Calculated properties

Compound, Symmetry, Case, Functional, Mean lattice thermal conductivity at 300 K by the Boltzmann equation in a learned potential [W/(m K)], Lattice thermal conductivity in its best direction at 300 K by the Boltzmann equation in a learned potential [W/(m K)], Lattice thermal conductivity in its worst direction at 300 K by the Boltzmann equation in a learned potential [W/(m K)], Ratio of the best direction's lattice thermal conductivity to the worst's at 300 K by the Boltzmann equation in a learned potential, Mean lattice thermal conductivity with one isotope of each element at 300 K by the Boltzmann equation in a learned potential [W/(m K)], "Mean width of the phonons, as a share of their frequency, at 300 K by the Boltzmann equation in a learned potential [%]", lab value
K2LiWSb3O12, "P312, no. 149", temperature: 300, "Boltzmann equation in PET-MAD, on a structure that the potential relaxed and DFT didn't", 3.13, 4.40, 0.58, 7.52, 3.15, 2.8, -
LiSrSb, "Pnma, no. 62", temperature: 300, "Boltzmann equation in PET-MAD, on a structure that the potential relaxed and DFT didn't", 3.30, 4.20, 2.53, 1.66, 3.34, 2.0, -
Na2LaYO4, "I-4m2, no. 119", temperature: 300, Boltzmann equation in PET-MAD (on a structure that the potential relaxed and DFT didn't), 3.70, 4.10, 2.80, 1.46, 3.70, 6.1, -
wurtzite cadmium selenide, -, "temperature: 300, grain: 50", "Boltzmann equation in PET-MAD, on a structure that the potential relaxed and DFT didn't", 6.91, 7.56, 6.59, 1.15, 7.05, 3.3, thermal conductivity = 0.09 W/(cm K) (hexagonal)
K2Ni3S4, "Fddd, no. 70", temperature: 300, "Boltzmann equation in PET-OMat, on a structure that the potential relaxed and DFT didn't", 1.51, 2.21, 0.29, 7.61, 1.54, 2.4, -
La2CdSe2Br4, C2/m, temperature: 300, "Boltzmann equation in PET-MAD, on a structure that the potential relaxed and DFT didn't", 1.24, 1.66, 0.88, 1.89, 1.25, 3.1, -
zinc bromide, "P41212, no. 92", temperature: 300, "Boltzmann equation in PET-MAD, on a structure that the potential relaxed and DFT didn't", 0.62, 0.63, 0.61, 1.04, 0.62, 3.9, -
Ba3GeO, Pnma, temperature: 300, "Boltzmann equation in PET-MAD, on a structure that the potential relaxed and DFT didn't", 1.14, 1.25, 1.04, 1.21, 1.14, 5.5, "thermal conductivity = 0.77 W/(m K) (polycrystal, 80.4% dense, 300 K, less the electrons' part, laser flash)"
Cs2NiP2, "Cmcm, no. 63", temperature: 300, "Boltzmann equation in PET-MAD, on a structure that the potential relaxed and DFT didn't", 0.92, 1.38, 0.57, 2.43, 0.93, 3.4, -
scandium aluminate, "R-3, no. 148", temperature: 300, Boltzmann equation in PET-MAD (on a structure that the potential relaxed and DFT didn't), 15.00, 15.50, 14.7, 1.05, 15.00, 1.4, -
Li2NiF6, "P-31m, no. 162", temperature: 300, Boltzmann equation in PET-MAD (on a structure that the potential relaxed and DFT didn't), 3.10, 4.00, 2.70, 1.45, 3.20, 5.2, -
Mg3ZrN3F, "Pm-3m, no. 221", temperature: 300, "Boltzmann equation in PET-MAD, on a structure that the potential relaxed and DFT didn't", 16.21, 16.21, 16.21, 1.00, 16.75, 2.8, -